At the MACE-MPA-0 (machine-learned potential) level, monoclinic zirconium(IV) oxide (-0.75% biaxial strain in the (001) plane) shows a volume per atom of 12.2 Å³/atom. In experiments on unstrained ZrO2 (P21/c), the volume is 11.73 Å³/atom (298 K, diffraction).
At the r²SCAN level, MnFe3 (Pm-3m) (+0.5% biaxial strain in the (001) plane) (remark: doubtful) shows a DOS near E_F (about ±0.2 eV) of 1.480 states/eV per atom and an average electron speed at the Fermi level of 2.898 10⁵ m/s.